Simulation summary

hybrid DFT (HSE06) run on Y2Ni4AlGe3 (P-4m2), -1.5% uniaxial strain along [100] finished: volume = 16 Å³ per atom
HSE06+D3 run on C18H12 (C2/c), at 1.5 GPa finished: lattice constant a = 22.09 Å, lattice constant b = 5.847 Å, lattice constant c = 8.080 Å, density = 1.464 g/cm³, mean distance to the nearest neighbour = 1.146 Å, shortest distance from C to its first shell of neighbours = 1.078 Å [expt.: C18H12 (C2/c): b = 6.205 Å (synchrotron powder X-ray diffraction, on the paper's own axes)]
DFT (r2SCAN) run on Nb6C5S (P-31m) finished: density = 7.509 g/cm³, mean distance to the nearest neighbour = 2.246 Å, lattice constant a = 5.453 Å, lattice constant c = 5.579 Å, mean distance from the S site to its 6 nearest neighbours = 2.427 Å
DFT-LDA run on LaCrC2 (Amm2) finished: density of states within about 0.2 eV of the Fermi level = 0.468 states/eV per atom, mean Fermi velocity = 1.787 10⁵ m/s, spin polarisation near the Fermi level = -14.88 %, largest spin moment on one atom = 1.086 μB, magnetocrystalline anisotropy (positive for an easy axis) = -0.025 meV/atom, magnetocrystalline anisotropy per volume (positive for an easy axis) = -0.291 MJ/m³
HISS run on MnSiN2 (P63/mmc) (remark: not the ground state; doubtful) finished: theoretical band gap = 0.4 eV [expt.: MnSiN2 (Pna21): band gap = 3.5 eV (powder, diffuse reflectance)]
hybrid DFT (HSE06) run on KAlSeS (P1) finished: volume = 29 Å³ per atom
hybrid DFT (HSE06) run on magnesium sulfide (P6_3mc), initial symmetry P63mc finished: energy of formation = -1.5 eV per atom [expt.: MgS (Fm-3m): formation enthalpy = -84.39 kcal/mol (298 K)]
DFT (r2SCAN) run on InGa5Al2As8 (C2), under 1.5 GPa finished: mean electron mass = 0.09 electron masses
DFT (r2SCAN) run on Hf6CoGa2 (P-62m), under 8 GPa finished: volume = 18 Å³ per atom
DFT (r2SCAN) run on Hf2Pt3Cu3 (Pmmm), under 6 GPa finished: longest distance from Pt to its first shell of neighbours = 2.793 Å, change in volume = -2.860 %
r2SCAN+rVV10 run on SnIn4Se7 (P-3m1) finished: energy of formation = -0.6 eV per atom
DFT (PBEsol) run on Mg4Au3In (R-3m) finished: lowest optical phonon at the zone centre (negative if imaginary) = 34.26 cm⁻¹
hybrid DFT (HSE06) run on CoCuIn (I4mm), under 12 GPa finished: theoretical band gap = 0.0 eV
PET-OMat-S (machine-learned potential) run on MgTaPtAu (P4/nmm) finished: energy relative to the P4mm order = 18.38 meV/atom
DFT (r2SCAN) run on Ca2NbN3 (C2/c), -3% (010) biaxial strain finished: lattice constant a = 5.735 Å, lattice constant b = 10.87 Å, lattice constant c = 11.67 Å, density = 3.937 g/cm³, mean distance to the nearest neighbour = 2.061 Å, shortest distance from Nb to its first shell of neighbours = 1.865 Å
DFT (r2SCAN) run on LaIrSi (P2_13), under 1 GPa finished: theoretical band gap = 0.0 eV [expt.: LaIrSi (P213) at ambient pressure: band gap = 0 eV (a metal, no gap)]
r2SCAN+D3(BJ) run on wurtzite indium antimonide, applied [11-20]–[0001] shear of +2.25% finished: energy relative to the unstrained cell = 0.967 meV/atom, shear stress = 0.400 GPa
DFT (r2SCAN) run on strontium mononitride (C2/m) finished: volume = 22 Å³ per atom
MS2 run on CrB3 (R-3m) finished: density of states within about 0.2 eV of the Fermi level = 0.340 states/eV per atom
hybrid DFT (HSE06) run on HfZrV4 (Cm), on the lattice of ZrTaV4 finished: theoretical band gap = 0.0 eV
optB88-vdW run on La4Zn3Cu (Pmm2) finished: theoretical band gap = 0.0 eV
DFT (r2SCAN) run on FeCo5 (Cmmm) finished: density of states within about 0.2 eV of the Fermi level = 0.601 states/eV per atom, spin polarisation near the Fermi level = -58.53 %, shear modulus (Hill average) = 81.66 GPa, Young's modulus (Hill average) = 216.5 GPa, largest spin moment on one atom = 2.962 μB, Poisson's ratio (Hill average) = 0.326
DFT-LDA run on hcp aluminum (P6_3/mmc) finished: bulk modulus = 85 GPa [expt.: Al (Fm-3m): bulk modulus = 75 GPa (293 K)]
PET-OMat-S (machine-learned potential) run on HfVO4 (C2/m) finished: lowest optical phonon at the zone centre (negative if imaginary) = 83.20 cm⁻¹
RPA@r2SCAN run on RbLiMgSe2 (I-4m2) (remark: doubtful: it includes the strain energy of another functional's geometry) finished: energy of formation = -1.5 eV per atom
DFT (r2SCAN) run on CaPb2Hf3O9 (Cmmm) finished: longest distance from Hf to its first shell of neighbours = 2.068 Å
DFT (r2SCAN) run on Hf3SiC (Cmcm) finished: lattice constant a = 3.420 Å, lattice constant b = 11.03 Å, lattice constant c = 8.664 Å, density = 11.70 g/cm³, mean distance to the nearest neighbour = 2.360 Å, shortest distance from Hf to its first shell of neighbours = 2.254 Å
PET-MAD-S 1.6 (machine-learned potential) run on Pd5PbAs (P4/mmm) finished: energy of formation = -0.4 eV per atom
rev-vdW-DF2 run on SnPt2MoTe8 (P2/m) finished: energy of formation = -0.2 eV per atom
hybrid DFT (HSE06) run on Ti3Pt (Cmcm), lattice fixed to that of Hf3Pt finished: density of states within about 0.2 eV of the Fermi level = 0.820 states/eV per atom
DFT (r2SCAN) run on Pb3Sn2ZnS6 (C2/m) finished: elastic Debye temperature = 189.6 K
BEEF-vdW run on carbon disulfide (Pbcn) finished: volume = 32 Å³ per atom